DFT results

1. scandium monotelluride (P6₃/mmc), uniaxially strained by +1% along [0001]: PBEsol volume 24.5 Å³ per atom; vs measured: unstrained ScTe (P63/mmc): volume = 24.71 Å³/atom (293 K, diffraction)